Calculated properties

* Li2MgNb2O7 in I4/mmm: r2SCAN+rVV10 electron effective mass 0.46 electron masses
* Al2GaN3 in P3m1: PBE volume 11.0 Å³ per atom
* BaMnO5Y2 in Immm: PBEsol longest distance from Y to its first shell of neighbours 2.415 Å
* WSi in Cmmm: PBEsol density 12.38 g/cm³, mean distance to the nearest neighbour 2.540 Å, lattice constant a 3.224 Å, lattice constant b 4.494 Å, lattice constant c 3.926 Å, mean distance from the Si site to its 14 nearest neighbours 2.829 Å
* LaZn in Pm-3m, constrained to the YZn lattice: PET-OMat-S (machine-learned potential) (remark: without LO-TO splitting) highest zone-center phonon 149 cm⁻¹
* CrPCl in P-6m2, at 4 GPa: rev-vdW-DF2 change in volume -9.826 %
* AgAsBe in P6_3/mmc: PBEsol volume 15.8 Å³ per atom
* HfSiC2 in P63mc: PET-OMAD-S (machine-learned potential) elastic constant C44 33.44 GPa
* scandium phosphate in I-4: PBE+D3(BJ)-ATM lowest optical phonon at the zone centre (negative if imaginary) 60.07 cm⁻¹
* CuZr2 in I4/mcm: LDA (remark: doubtful: it includes the strain energy of another functional's geometry) formation energy -0.13 eV per atom; vs measured: CuZr2 (I4/mmm): formation enthalpy = -33 kJ/mol (by calorimetry)
* Ba2O6TiZr in P4/mmm: LDA (remark: doubtful) electron effective mass 0.67 electron masses
* ZrTiSi2 in P21/m, +1.6% biaxial strain in the (001) plane: PBE volume 16.7 Å³ per atom
* SSe3Sn4Te4, 2D form: r2SCAN+D3(BJ) (remark: doubtful) work function 5.63 eV
* NbO4Zr in P4/mmm, +1.2% [110] uniaxial strain: TPSS calculated band gap 0.00 eV
* Co2IrRu in C2/m, +1.6% strain along [010], no Poisson relaxation: PET-OMat-S (machine-learned potential) energy relative to the unstrained cell 4.293 meV/atom, uniaxial stress, positive in tension 6.595 GPa
* half-Heusler BiLuNi, -1.5% biaxial strain in (001), no Poisson relaxation: MACE-MPA-0+D3(BJ) (machine-learned potential) lowest optical phonon at the zone centre (negative if imaginary) 137.1 cm⁻¹